Computed values

MgHfPt2 (Fm-3m) was studied in DFT-LDA, where its V/N equals 16 Å^3/atom.
hexagonal Gd2O3 (P-3m1) (under +1.12% shear between [1-100] and [0001]) was studied in HSE, where its magnetic moment equals 2.8 μB per atom.
Within rVV10, PtS2Cl6 (P-1) (under an applied pressure of 8 GPa) is found to have a calculated direct gap Eg,dir of 1.491 eV.
Within sX-LDA, Cu6SiO8 (F-43m) is found to have a largest local spin magnetic moment μ_spin of 0.791 μ_B.
La3CuGeSe7 (P6_3) was studied in HSE, where its V/N equals 26 Å^3/atom. Experimentally, it has a volume of 25.46 Å³/atom (diffraction).
Within GGA-PBEsol, RbLaO2 (R-3m) is found to have an effective mass of electrons of 0.68 m_0.
CdMnSn (P4/nmm) was studied in r2SCAN+rVV10 (remark: not the ground state), where its ΔHf equals 0.0 eV/atom.
BeZnSe2 (P-4m2) was studied in PET-MAD-S 1.6 (machine-learned potential), where its average κL at 300 K equals 24.88 W m-1 K-1, its lattice thermal conductivity perpendicular to the c axis at 300 K equals 27.38 W m-1 K-1, its c-axis lattice thermal conductivity at 300 K equals 19.88 W m-1 K-1 and its directionally averaged lattice thermal conductivity at 300 K without isotope scattering equals 27.77 W m-1 K-1.
InY2AlN4 (I-4) was studied in HSE, where its lowest zone-center optical phonon frequency (negative if imaginary) equals 159.0 cm-1.
NiAu (R-3m) was studied in DFT-LDA, where its magnetic moment equals 0.2 μB per atom.
Sr2Al2Si2P5N (P1) was studied in GGA-PBEsol (remark: doubtful: the cell and its end members may not have kept one structure), where its mixing energy relative to SrAlSiN3 and SrAlSiP3 in the P21 structure equals 23.83 meV per atom.
GaAl4PSb4 (R3m) was studied in r2SCAN+SOC, where its harmonic mean of the directional hole effective masses equals 0.155 m_0.